Simulation summary

1. ZrAu2CuZn2 (C2/m): HSEsol volume 16.1 Å³/atom
2. TiRhPtAl (I-4m2): PET-OMat-S (machine-learned potential) lowest optical phonon at the zone centre (negative if imaginary) 86.76 cm⁻¹
3. MoPt2Zn (P4/mmm): rMS-RPBEl formation energy -0.47 eV/atom
4. La2PtGe3 (Imm2): DFT-HSE06 formation energy -1.05 eV/atom
5. Li2AlBSe4 (I-4): DFT-PBEsol formation energy -0.79 eV/atom
6. Hf5TiFe4Ni2 (I4/mmm): PET-OMat-S (machine-learned potential) shear modulus (Hill average) 56.50 GPa, Young's modulus (Hill average) 151.0 GPa, highest zone-centre vibration of the computed cell 240.0 cm⁻¹, energy of mixing from Hf3Fe2Ni and Ti3Fe2Ni in the P4/mmm structure 9.915 meV/atom, Poisson's ratio (Hill average) 0.336, longitudinal speed of sound in a polycrystal 4.430 km/s
7. SnTeSe (Pmn2_1): DFT (LDA) formation energy -0.14 eV/atom
8. ZrIn2Si (I4/mmm): TPSS volume 20.0 Å³/atom
9. Al2Sc3N5 (C2/m): LC-ωPBE computed smallest direct gap 7.551 eV
10. La3SbBiAs (C2/c), at 2 GPa: GAM volume 34.1 Å³/atom
11. Ta4C2PS (P-6m2): r2SCAN+SOC formation energy -0.84 eV/atom
12. Li2CaI4 (C2/m): r2SCAN+D3(BJ)-ATM (remark: without LO-TO splitting) highest zone-center phonon frequency 323 cm-1
13. TiIrSi2 (Pmn2_1): DFT-r2SCAN volume 14.0 Å³/atom
14. Li2LaGaO4 (I-42m), same cell size and shape as Li2LaAlO4: HSEsol lowest optical phonon at the zone centre (negative if imaginary) 184.2 cm⁻¹
15. CaScLiS3 (C2/m): r2SCAN+rVV10 volume 19.2 Å³/atom
16. dicopper oxide (Pn-3m), under uniaxial strain of -1.5% in the [110] direction: DFT-HSE06 computed smallest direct gap 2.047 eV; vs expt.: unstrained Cu2O (cuprite, Pn-3m): band gap 2.2 eV
17. AgAlTe2 (I-42d): MS2 computed band gap 1.59 eV; vs expt.: band gap 2.27 eV (300 K, room-temperature measurement quoted from Tell et al.)
18. Hf3V3C2N4 (P3m1): DFT-PBEsol volume 10.1 Å³/atom
19. Zn3WN4 (I-42m), -3% biaxial strain in the (100) plane: PET-OMat-S (machine-learned potential) energy relative to the unstrained cell 13.24 meV/atom, mean in-plane stress, positive in tension -5.679 GPa
20. Sr3Ag2Zn2P4 (P-3m1): DFT-r2SCAN density of states within about 0.4 eV of the Fermi level 0.061 states/eV per atom, shear modulus (Hill average) 40.67 GPa, Young's modulus (Hill average) 100.8 GPa, elastic constant C11 134.2 GPa, elastic constant C12 44.96 GPa, elastic constant C13 32.00 GPa
21. Cu2HgSiSTe2Se (Cm), sheared by +1.2% between the [001] and [010] axes: PET-OMat-S (machine-learned potential) (remark: without LO-TO splitting) highest zone-center phonon frequency 439 cm-1
22. CoMg (Pm-3m): DFT-PBEsol (remark: without LO-TO splitting) highest zone-center phonon frequency 309 cm-1
23. CsGaGeBrCl5 (P1): DFT (LDA) formation energy -1.37 eV/atom
24. Ag6N2O6SeS (R3): AM05 computed band gap 1.05 eV